Computed values

NbWS4 (P-6m2)
functional: PBE+D3(BJ)
lattice constant a: 3.223 Å
lattice constant c: 11.98 Å
density: 6.237 g/cm³
mean distance to the nearest neighbour: 2.435 Å
shortest distance from W to its first shell of neighbours: 2.421 Å
longest distance from W to its first shell of neighbours: 2.421 Å

Mg5ZnO6 (#12), (001)-plane biaxial strain: +1%
functional: PBE
lattice constant a: 13.26 Å
lattice constant b: 3.047 Å
lattice constant c: 6.003 Å
density: 3.981 g/cm³
mean distance to the nearest neighbour: 2.133 Å
shortest distance from Zn to its first shell of neighbours: 2.164 Å

WMoS3Te (P3m1), +3% biaxial strain in the (0001) plane
functional: PBE+D3(BJ)
lattice constant a: 3.331 Å
lattice constant c: 12.31 Å
density: 7.068 g/cm³
mean distance to the nearest neighbour: 2.483 Å
shortest distance from S to its first shell of neighbours: 2.425 Å
longest distance from S to its first shell of neighbours: 2.444 Å

raspite (PbWO4) (#14), uniaxial strain ∥ [100]: -0.5%
functional: PBE
lattice constant a: 5.668 Å
lattice constant b: 5.088 Å
lattice constant c: 13.95 Å
density: 7.978 g/cm³
mean distance to the nearest neighbour: 1.943 Å
shortest distance from W to its first shell of neighbours: 1.793 Å
expt.: PbWO4 (P21/c): a = 5.567, c = 13.577 Å (single crystal, single-crystal X-ray diffraction, on the paper's own axes); unstrained PbWO4 (raspite, P21/c): density = 8.46 g/cm³ (natural mineral, specific gravity)